Calculated properties

* NbAl2 (#225): revTPSS electronic density of states near the Fermi level (within about 0.2 eV) 1.078 states/eV per atom
* Ba2TiTaO6 (P4/mmm), -2.4% biaxial strain in the (100) plane: DFT-PBE electronic density of states near the Fermi level (within about 0.2 eV) 0.200 states/eV per atom
* ZrTi3Si4 (Pm): DFT-PBEsol electronic density of states near the Fermi level (within about 0.2 eV) 0.311 states/eV per atom
* Ta3Mn3Sb2 (#25): DFT-PBE electronic density of states near the Fermi level (within about 0.2 eV) 0.637 states/eV per atom, spin polarization near the Fermi level 30.46 %, largest local spin magnetic moment μ_spin 2.375 μ_B
* hexagonal MnCoGe: DFT-PBE electronic density of states near the Fermi level (within about 0.2 eV) 0.767 states/eV per atom, spin polarization near the Fermi level -10.62 %, largest local spin magnetic moment μ_spin 2.713 μ_B; vs measured: ordered moment = 2.4 μB (hexagonal Ni2In-type, for Mn, NMR)
* NbW3C2N2 (#25), -2% biaxial strain in the (001) plane: DFT-r2SCAN electronic density of states near the Fermi level (within about 0.2 eV) 0.211 states/eV per atom, average in-plane normal stress (+ tensile, − compressive) -18.94 GPa
* ZnGeNAs (#156), at 2.5 GPa: DFT-PBE electronic density of states near the Fermi level (within about 0.2 eV) 0.524 states/eV per atom
* RhCo7 (#12), +2% uniaxial strain along [001]: DFT-PBEsol electronic density of states near the Fermi level (within about 0.2 eV) 1.243 states/eV per atom, spin polarization near the Fermi level -60.31 %, largest local spin magnetic moment μ_spin 1.738 μ_B, strain energy per atom 3.982 meV/atom, uniaxial stress (tension positive) 5.787 GPa
* ThRu2Ga2 (I4/mmm): MS2 electronic density of states near the Fermi level (within about 0.2 eV) 0.416 states/eV per atom
* Ti3NbSi2Pb2 (Pmmm), at 16 GPa: SCAN electronic density of states near the Fermi level (within about 0.2 eV) 0.558 states/eV per atom
* Ag2Cu2PI (#99): DFT (LDA) electronic density of states near the Fermi level (within about 0.2 eV) 0.128 states/eV per atom
* TiSeTe (#164): DFT-PBE electronic density of states near the Fermi level (within about 0.2 eV) 0.438 states/eV per atom
* Ca2In3As3 (#99): PBE+D2 electronic density of states near the Fermi level (within about 0.2 eV) 0.280 states/eV per atom
* infinite-layer CaCuO2, -1.5% biaxial strain in the (100) plane: DFT-PBE electronic density of states near the Fermi level (within about 0.2 eV) 0.186 states/eV per atom, mean Fermi velocity ⟨vF⟩ 6.414 10⁵ m/s, strain energy per atom 3.731 meV/atom, average in-plane normal stress (+ tensile, − compressive) -3.349 GPa
* CsCl-type CaTl (#221), +3.38% shear strain between [001] and [110]: DFT (LDA) electronic density of states near the Fermi level (within about 0.2 eV) 0.473 states/eV per atom, mean Fermi velocity ⟨vF⟩ 8.974 10⁵ m/s, strain energy per atom 3.669 meV/atom, shear component of the stress tensor 1.309 GPa
* Ag2Pb (#225): SCAN (remark: doubtful) electronic density of states near the Fermi level (within about 0.2 eV) 0.389 states/eV per atom
* NaGaSe2 (#187): revPBE+D3(BJ) (remark: doubtful: the cell isn't fully relaxed) electronic density of states near the Fermi level (within about 0.2 eV) 0.534 states/eV per atom
* Hf4ZrCN4 (#160), +2% biaxial strain in the (0001) plane: DFT (LDA) electronic density of states near the Fermi level (within about 0.2 eV) 0.312 states/eV per atom
* NiCuAl2 (#10): DFT-r2SCAN electronic density of states near the Fermi level (within about 0.2 eV) 0.339 states/eV per atom, mean Fermi velocity ⟨vF⟩ 7.112 10⁵ m/s
* WAg (#65): DFT (LDA) (remark: doubtful) electronic density of states near the Fermi level (within about 0.2 eV) 0.629 states/eV per atom, mean Fermi velocity ⟨vF⟩ 5.817 10⁵ m/s
* MgCrPBr (Pmm2), +3% shear strain between [010] and [001]: DFT-PBEsol electronic density of states near the Fermi level (within about 0.2 eV) 0.404 states/eV per atom, mean Fermi velocity ⟨vF⟩ 2.786 10⁵ m/s, spin polarization near the Fermi level 100 %, largest local spin magnetic moment μ_spin 3.531 μ_B, strain energy per atom 0.822 meV/atom, shear component of the stress tensor 0.371 GPa
* CuBiOTe (P4/nmm): DFT-PBE (remark: doubtful) electronic density of states near the Fermi level (within about 0.2 eV) 0.069 states/eV per atom
* InLiO (P4/mmm), -0.75% biaxial strain in the (001) plane: DFT (LDA) electronic density of states near the Fermi level (within about 0.2 eV) 0.141 states/eV per atom, strain energy per atom 0.764 meV/atom, average in-plane normal stress (+ tensile, − compressive) -1.395 GPa
* NiAl3 (#166): rev-vdW-DF2 electronic density of states near the Fermi level (within about 0.2 eV) 0.311 states/eV per atom, mean Fermi velocity ⟨vF⟩ 6.914 10⁵ m/s
* MoP2 (#12), +1.12% shear strain between [010] and [001]: DFT (LDA) electronic density of states near the Fermi level (within about 0.2 eV) 0.250 states/eV per atom
* fluorite-type CoSi2, +1.6% biaxial strain in the (110) plane: DFT (LDA) electronic density of states near the Fermi level (within about 0.2 eV) 0.343 states/eV per atom, mean Fermi velocity ⟨vF⟩ 7.409 10⁵ m/s, strain energy per atom 6.204 meV/atom, average in-plane normal stress (+ tensile, − compressive) 4.755 GPa
* ZrMoSe4 (#10): DFT (LDA) electronic density of states near the Fermi level (within about 0.2 eV) 0.678 states/eV per atom, largest local spin magnetic moment μ_spin 0.000 μ_B
* NaInZr2O6 (#123): DFT-PBE (remark: doubtful) electronic density of states near the Fermi level (within about 0.2 eV) 0.085 states/eV per atom
* ordered Ta0.5Nb0.5N (#12), -3% biaxial strain in the (001) plane: rSCAN electronic density of states near the Fermi level (within about 0.2 eV) 0.153 states/eV per atom
* TiMoSe3Te (#156): r²SCAN+rVV10 electronic density of states near the Fermi level (within about 0.2 eV) 0.277 states/eV per atom
* LaFeCrO4 (#160), on the lattice of LuFeCrO4: MS2 electronic density of states near the Fermi level (within about 0.2 eV) 0.227 states/eV per atom, spin polarization near the Fermi level 99.99 %, largest local spin magnetic moment μ_spin 3.068 μ_B
* ZrPdSe4 (#10), +2.4% uniaxial strain along [001], other dimensions held: rev-vdW-DF2 electronic density of states near the Fermi level (within about 0.2 eV) 0.292 states/eV per atom, strain energy per atom 2.411 meV/atom, uniaxial stress (tension positive) 1.561 GPa